Calculated properties

| compound | space group | case | functional | remark | result | observed |
|---|---|---|---|---|---|---|
| Pt2AgS4 | I4_1/amd, #141 | Te_S, site fraction 1/16 | DFT (PBEsol) | - | density of states within about 0.4 eV of the Fermi energy 0.483 states/eV per atom | - |
| BaPtAl2 | R3m, #160 | V_Ba (q = 0), 32-atom supercell | DFT (r2SCAN) | - | density of states within about 0.4 eV of the Fermi energy 0.533 states/eV per atom | - |
| Ti5CrRh4 | P4/mmm, #123 | - | DFT (r2SCAN) | - | density of states within about 0.2 eV of the Fermi energy 0.796 states/eV per atom | - |
| Tl2InWO3F3 | R3, #146 | - | DFT (PBEsol) | - | mean atomic volume 18.5 Å^3/atom | - |
| Ti8C4NO3 | R-3m, #166 | - | DFT (r2SCAN) | - | density of states within about 0.4 eV of the Fermi energy 0.374 states/eV per atom | - |
| Ni2CuIn | I-4m2 | (100) surface, 5.6 Å film | DFT (PBEsol) | - | E_surf 1.76 J/m^2 | - |
| CdCu2O3 | P2/m, #10 | - | BLYP | - | density of states within about 0.4 eV of the Fermi energy 0.352 states/eV per atom | - |
| Ag2TlInS4 | I-4, #82 | - | hybrid DFT (HSE06) | - | mean atomic volume 25.3 Å^3/atom | - |
| Fe6GaGe | P4/mmm, #123 | Pb_Ge, site fraction 1/4 | optB88-vdW | doubtful: it includes the strain energy of another functional's geometry | energy of substitution 2.25 eV | - |
| CdGePAs | C2, #5 | Al_Ge, site fraction 1/10 | hybrid DFT (HSE06) | - | calculated maximum gap around the Fermi energy 1.094 eV; calculated E_gap (HOMO-LUMO) 0.000 eV | - |
| Ba2MgSeO6 | Fm-3m, #225 | - | hybrid DFT (HSE06) | doubtful | calculated maximum gap around the Fermi energy 2.647 eV | - |
| Ga5PAs3Sb | Cm, #8 | - | HISS+SOC | - | calculated band gap 1.40 eV | - |
| TiCuAl | P-6m2, #187 | V_Ti (q = 0), 36-atom supercell | r²SCAN+rVV10 | - | density of states within about 0.4 eV of the Fermi energy 0.710 states/eV per atom | - |
| TaPt5 | Cmmm | (010) surface, 11.8 Å film | HSE12 | - | density of states within about 0.2 eV of the Fermi energy 0.450 states/eV per atom | - |
| Cr4BiSe8 | R-3m, #166 | Fe_Cr (site 1 of 2), site fraction 1/8 | DFT (LDA) | doubtful: it includes the strain energy of another functional's geometry | energy of substitution 0.47 eV | - |
| Sn2Ge2STe3 | R3m, #160 | Sb_Sn (3-fold site), site fraction 1/8 | DFT (PBEsol) | - | energy of substitution 1.06 eV | - |
| CrSeI | P2_1/m, #11 | freestanding sheet, 2-layer stack | TM | - | net magnetic moment μ 1.00 Bohr magnetons per atom | - |
| RbCdIrCl6 | C2, #5 | - | PET-OMAD-S (machine-learned potential) | - | mean atomic volume 29.1 Å^3/atom | - |
| FrNa2Li3P2 | R-3m | - | sX-LDA | - | calculated band gap 1.01 eV | - |
| CaGe2O5 | Pbam, #55 | In_Ge (6-fold site), site fraction 1/8 | r²SCAN+D3(BJ) | - | total magnetic moment per cell 1 μ_B; maximum atom-resolved spin moment 0.240 μ_B | - |
| SnCoGe | F-43m, #216 | In_Ge, site fraction 1/8 | DFT (LDA) | - | density of states within about 0.4 eV of the Fermi energy 0.637 states/eV per atom | - |
| AgCu(11-20) surface | R-3m, #166 | 5.5 Å slab | DFT (r2SCAN) | - | workfunction 4.19 eV | - |
| Sc4GeO8 | C2/m | (100) surface, 10.1 Å film | HISS | - | ionization energy 10.10 eV | - |
| LaFeCN(100) surface | P4/nmm, #129 | 7.2 Å slab | PBEsol+DMFT | - | long-time d-shell moment in the paramagnet (maximum over sites) 0.806 μ_B; maximum equal-time d-shell moment 1.925 μ_B; quasiparticle mass enhancement 1/Z 1.694 | - |
| ScPdAu4 | C2/m, #12 | - | DFT (r2SCAN) | - | shortest interatomic distance 2.822 Å | - |
| InGa3PAs3(11-20) surface | R3m, #160 | 10.1 Å slab | r²SCAN+D4 | - | conduction band minimum below the vacuum level 4.10 eV | - |
| orthorhombic CuGeO3 | - | C_Ge, site fraction 1/6 | LAK | not the ground state | calculated maximum gap around the Fermi energy 1.306 eV; calculated E_gap (HOMO-LUMO) 1.306 eV | undoped CuGeO3 (Pmma): optical gap 3.5 eV (roughly, at an unstated temperature, from the absorption edge) |
| CdCo2F6(10-10) surface | P-31m, #162 | 17.9 Å slab | DFT (PBEsol) | - | net magnetic moment μ 0.67 Bohr magnetons per atom | - |
| Pd3Au | I4/mmm | neutral Pd vacancy (site 1 of 2), 32-atom cell | DFT (r2SCAN) | - | mean outward relaxation of the nearest neighbours around the defect -0.041 Å; displacement d_max of the most displaced host atom 0.072 Å | - |
| Ra2TeH2 | I4/mmm | (101) surface, 4.2 Å film | TPSS | - | calculated lowest direct bandgap 2.179 eV | - |
| BiSb3P4S4 | P1, #1 | - | r²SCAN+D3(BJ) | doubtful: the reference from which the result counts may be unsound | ΔE_mix vs. P1 SbPS and P1 BiPS 0.276 meV per atom | - |
| Sr5AgZn4(110) surface | P4/mmm, #123 | 8.1 Å slab | DFT (PBEsol) | - | density of states within about 0.2 eV of the Fermi energy 0.891 states/eV per atom | - |